Mo15 Se19 Sn2 in R-3c, no. 167, (0001) in-plane biaxial strain of -1% by DFT (r2SCAN) => strain energy per atom 0.858 meV/atom, mean in-plane stress σ_∥ (positive = tensile) -0.600 GPa
cubic Cu3N, (110) in-plane biaxial strain of -1.6% by r2SCAN+D3(BJ)-ATM => volume 13 A^3/atom [observed: unstrained Cu3N (Pm-3m): volume = 13.87 Å³/atom (diffraction)]
Mn1 Nd2 O4 in I4/mmm, no. 139 by SevenNet-0 (machine-learned potential) => C44 26.25 GPa, isotropic Poisson ratio (VRH) 0.326, longitudinal sound velocity v_l (polycrystalline) 5.268 km/s, isotropic aggregate V_S 2.675 km/s, θ_D^el 366.4 K
Be1 Hg2 Se2 Te1 in P3m1, no. 156 by SCAN0 => calculated minimum direct band gap 1.359 eV
Hf2V3Co in R-3m by DFT (r2SCAN) => electronic DOS in a window of about ±0.2 eV centered on the Fermi energy 0.644 states/eV per atom
Ge1 Hf1 Ti1 in P4/nmm, no. 129 by SCAN+rVV10 => electronic DOS in a window of about ±0.2 eV centered on the Fermi energy 0.750 states/eV per atom
Ag1 Cd2 Cu3 Se4 Si2 Te4 in C2, no. 5 by DFT (r2SCAN) => reciprocal of the direction-averaged inverse hole effective mass 0.275 mₑ
Al6 Eu2 Mg1 Zn1 in C222, no. 21, (100) in-plane biaxial strain of -1.5% by DFT-PBEsol => net spin moment 1.4 μB/atom
HfGeO4 in Pmmn by LAK => reciprocal of the direction-averaged inverse hole effective mass 1.476 mₑ
C5 Mo6 in C2/m, no. 12, in the unit cell of Nb6C5 by HISS+SOC => calculated bandgap 0.0 eV
C18H12N4 in P-1, at 0.5 GPa by HSE06+D3 => maximum distance from H to its first-shell neighbors 1.093 Å, volume strain ε_V -4.171 %
Ag1 Al1 Se4 Si1 in I-4, no. 82 by hybrid DFT (HSE06) => ΔE_f -0.7 eV atom⁻¹
Cl6 Hf2 K1 in P-31m, no. 162 by DFT (r2SCAN) => volume 28 A^3/atom
Mg2Ge in Pnma by DFT-PBEsol => electronic DOS in a window of about ±0.4 eV centered on the Fermi energy 0.219 states/eV per atom
Ni1 Si3 Ti1 V1 in Amm2, no. 38 by DFT-PBEsol => ΔE_f -0.5 eV atom⁻¹
Ag2 Ba2 O2 S2 Zn1 in I4/mmm, no. 139 by M08-HX => calculated bandgap 4.7 eV
Ti2MoNi in P4/mmm, on the lattice of Ti2MoPd by MACE-MPA-0 (machine-learned potential) => compression modulus 112 GPa
Ge2 Np1 Rh2 in I4/mmm, no. 139, (110) in-plane biaxial strain of +1.5% by hybrid DFT (HSE06) => net spin moment 0.9 μB/atom
O1 Si1 Zr3 in Cmcm, no. 63 by DFT-PBEsol => ΔE_f -1.6 eV atom⁻¹
B1 N4 Sc2 Y1 in Pmmm, no. 47 by PET-OMat-S (machine-learned potential) => lowest q = 0 optical phonon frequency ν_opt (minus sign if imaginary) -612.3 1/cm
Fe1 Nb2 Ta3 in Cmmm, no. 65, ferromagnetic configuration by DFT (r2SCAN) => volume 17 A^3/atom
C4 Ti1 W2 Zr1 in P2/m, no. 10 by HISS => electronic DOS in a window of about ±0.2 eV centered on the Fermi energy 0.214 states/eV per atom
Re1 S8 W1 Zr2 in Pmm2, no. 25, +3% shear deformation between [100] and [001] by vdW-DF3-opt2 => electronic DOS in a window of about ±0.4 eV centered on the Fermi energy 0.431 states/eV per atom, strain energy per atom 2.299 meV/atom, shear stress 1.278 GPa
Al4 As4 B1 P1 in Imm2, no. 44 by DFT (r2SCAN) => density ρ 3.647 g/cm^3, average nearest-neighbor distance 2.348 Å, a-axis lattice constant 3.825 Å, b-axis length 3.840 Å, unit cell dimension c 27.86 Å, average nearest-neighbor distance at the 4-coordinate Al site 2.414 Å